Calculated properties

compound	symmetry	system	theory	remark	result	experiment
Cd2MnZnTe4 (cadmium manganese zinc telluride)	Cm, No. 8	-	GGA-PBEsol	-	maximum site-projected spin moment 4.423 μB	-
CoGeMnSi	P2_1, No. 4	-	GGA-PBEsol	-	maximum site-projected spin moment 1.258 μB	-
ordered Ba0.5Sr0.5RuO3	Imm2, No. 44	-	HSEsol	-	maximum site-projected spin moment 1.140 μB	-
NdNiPdAl3	P63/mmc	-1.5% biaxial strain in the (0001) plane	GGA-PBEsol	-	maximum site-projected spin moment 2.995 μB; average of the two in-plane principal stresses (tension taken as positive) -3.222 GPa	-
Ba2MnTl2O6 (barium manganese thallium oxide)	I4/mmm, No. 139	-	r²SCAN	-	maximum site-projected spin moment 3.950 μB	-
EuSrO2 (europium strontium oxide)	P2/m, No. 10	+1.2% uniaxial strain along [001]	HSEsol	-	maximum site-projected spin moment 6.758 μB	-
LiCoF4 (lithium cobalt fluoride)	P2_1/c, No. 14	-	GGA-PBE	not the ground state	maximum site-projected spin moment 2.941 μB	ordered moment = 3.62 μB (for Co, 2 K, neutron powder diffraction)
ReAg2Cl6	R-3	-	r2SCAN+rVV10	not the ground state	maximum site-projected spin moment 2.473 μB	-
Ca4FeWO8 (calcium iron tungsten oxide)	Cmmm, No. 65	-	r²SCAN	-	maximum site-projected spin moment 3.770 μB	-
Li2NiF5 (lithium nickel fluoride)	C2/c, No. 15	-	r²SCAN	-	maximum site-projected spin moment 0.910 μB	-
Gd2Au2Cu4As5 (gadolinium gold copper arsenide)	I4/mmm, No. 139	-	PBE+U	-	maximum site-projected spin moment 6.910 μB	-
NaMnH3 (sodium manganese hydride)	Pm-3m, No. 221	+1.5% biaxial strain in the (111) plane, other dimensions held	GGA-PBE	not the ground state	maximum site-projected spin moment 3.719 μB	-
Sr4CoWO8 (strontium cobalt tungsten oxide)	Cmmm, No. 65	-	r²SCAN	-	maximum site-projected spin moment 2.690 μB	-
YW2VO8 (yttrium tungsten vanadium oxide)	P2/c, No. 13	-	PBE+U	-	maximum site-projected spin moment 1.970 μB	-
intermetallic Mg17La2Mn4	Cm, No. 8	-	GGA-PBE	-	maximum site-projected spin moment 3.290 μB	-
Sr3FeN3 (strontium iron nitride)	P6_3/m, No. 176	on the lattice of Ba3FeN3	SCAN	-	maximum site-projected spin moment 1.914 μB	-
As2Ni4O13Sn2	Imm2, No. 44	-	r²SCAN	-	maximum site-projected spin moment 1.660 μB	-
Au2CdMnCl6 (gold cadmium manganese chloride)	R3, No. 146	-	GGA-PBEsol	-	maximum site-projected spin moment 4.394 μB	-
CdMnSe2 (cadmium manganese selenide)	I4_1/amd, No. 141	-	GGA-PBEsol	-	maximum site-projected spin moment 4.362 μB	-
intermetallic Eu2Ni2In	P4/mbm, No. 127	-	PBE+U	-	maximum site-projected spin moment 6.730 μB	-
TiVO4 (titanium vanadium oxide)	Imm2, No. 44	-	HSE06+D3(BJ)-ATM	-	maximum site-projected spin moment 0.811 μB	-
CaMnO3	Pnma	-	mBJ	not the ground state	maximum site-projected spin moment 2.498 μB	ordered moment = 2.7 μB (perovskite, for Mn, 97% of Mn as Mn4+)
VSnS4 (vanadium tin sulfide)	P2/m, No. 10	-	HSE	not the ground state	maximum site-projected spin moment 1.152 μB	-
vanadium disulfide	-	sheet, +2% biaxial strain in its plane	GGA-PBE	-	maximum site-projected spin moment 0.931 μB; total energy per atom referenced to zero strain 8.682 meV/atom; average in-plane stress (tensile positive) 2.432 N/m	-